[DFT-LDA] Ga2NSb in P3m1: atomic volume = 18 A^3/atom
[revPBE+D3(BJ)] In2GaAlSe6, sheet, +1.5% biaxial strain in its plane: harmonic mean of the directional hole effective masses = 0.516 m0
[DFT-LDA] Ge2 Sb1 Sc1 Te5 in P3m1, no. 156, [11-20] axis strained uniaxially by +1%: harmonic mean of the directional hole effective masses = 0.117 m0
[DFT-LDA] Al1 Cr1 P2 S6, free-standing 2D crystal: net magnetization = 0.2 Bohr magnetons per atom
[r2SCAN meta-GGA] β-GaN (remark: without LO-TO splitting): top zone-centre optical mode = 551 cm-1; vs expt.: highest zone-centre phonon 552 cm⁻¹
[DFT (PBEsol)] N2 Nb1 Ta1 in P-6, no. 174: atomic volume = 11 A^3/atom
[rSCAN] Al4PAs2Sb in Pmm2, +2.4% uniaxial strain along [100]: calculated minimum direct band gap = 1.169 eV
[DFT (PBE)] low quartz (SiO2), [0001] axis strained uniaxially by +1%: unit-cell edge length a = 5.022 Å, unit-cell parameter c = 5.573 Å, density ρ = 2.459 g/cm3, average nearest-neighbor distance = 1.626 Å, d_min(O–first shell) = 1.626 Å, d_max from O to its first coordination shell = 1.629 Å; vs expt.: unstrained SiO2 (quartz, P3121): density 2.7 g/cm³ (specific gravity); unstrained SiO2 (quartz, P3221): a = 4.91, c = 5.41 Å (powder, natural mineral in iron ore, XRD Rietveld refinement)
[DFT (PBE)] Ag1 Cl2 Cu1 in R-3m, no. 166 (remark: doubtful: it includes the strain energy of another functional's geometry): formation energy per atom = -0.3 eV per atom
[r2SCAN meta-GGA] N3 Ti2 Zr1 in Immm, no. 71, biaxially strained by -2% in the (001) plane: d_max from N to its first coordination shell = 2.233 Å, lattice strain perpendicular to the (001) planes = 1.356 %
[DFT (PBE)] In3AsSb2 in Imm2 (remark: without LO-TO splitting): top zone-centre optical mode = 203 cm-1
[DFT (PBE)] A15 Ti3Ir in Pm-3n, no. 223: atomic volume = 16 A^3/atom; vs expt.: volume 15.71 Å³/atom (diffraction)
[DFT (PBEsol)] Ge1 Te1, free-standing 2D crystal: average nearest-neighbor distance = 2.696 Å, distance between the outermost atomic planes = 3.036 Å, unit-cell edge length a = 4.168 Å, unit cell dimension b = 4.216 Å, mean distance between the tellurium site and the 3 closest atoms = 2.812 Å
[DFT (PBEsol)] Cd1 I4 Mg1, free-standing 2D crystal: electron affinity (EA) = 4.0 eV
[DFT (PBE)] Mn3 O6 Te1 in R-3, no. 148, biaxially strained by +2% in the (0001) plane (remark: not the ground state): atomic volume = 13 A^3/atom; vs expt.: unstrained Mn3 O6 Te1 (R-3): volume 12.11 Å³/atom (293 K, diffraction)
[SCAN] PbSi2N4 in P21/m (remark: doubtful): harmonic mean of the directional hole effective masses = 1.553 m0
[r2SCAN+rVV10] N2 Pb1 Si1 in P3m1, no. 156, biaxially strained by -0.5% in the (0001) plane: harmonic mean of the directional hole effective masses = 0.447 m0, E(ε) − E(0) = 0.881 meV/atom, direction-averaged in-plane stress σ_ip (positive for tension) = -1.880 GPa
[SevenNet-l3i5 (machine-learned potential)] Nb2 O6 Zr1 in Immm, no. 71, biaxially strained by -1.5% in the (001) plane: E(ε) − E(0) = 4.372 meV/atom, direction-averaged in-plane stress σ_ip (positive for tension) = -4.350 GPa
[r2SCAN meta-GGA] Ag1 In1 Sn2 in P-6m2, no. 187: formation energy per atom = 0.1 eV per atom
[AM05] Co2 Si1 V1 in Fm-3m, no. 225: net magnetization = 0.6 Bohr magnetons per atom
[EAM (force field)] Au2 Pb1 in Fd-3m, no. 227, biaxially strained by -1% in the (001) plane: minimum optical phonon frequency ω_min at the Γ point (imaginary modes negative) = 44.97 cm-1
[DFT (PBEsol)] Ni2HgSn in P-6m2: unit-cell edge length a = 5.258 Å, unit-cell parameter c = 8.442 Å, density ρ = 10.76 g/cm3, average nearest-neighbor distance = 2.589 Å
[PET-OMat-S (machine-learned potential)] Ag1 Bi1 Cu2 in F-43m, no. 216 (remark: doubtful: the cell is unstable against strain in DFT): C11 = 60.40 GPa, C12 = 89.07 GPa, C44 = -55.16 GPa
[LDA+U] V2WMoSe8 in P-6m2, on the lattice of V2WMoS8: DOS within ~0.4 eV of E_F = 0.145 states/eV per atom, spin polarization near the Fermi level = -25.25 %, largest local spin magnetic moment μ_spin = 1.089 μ_B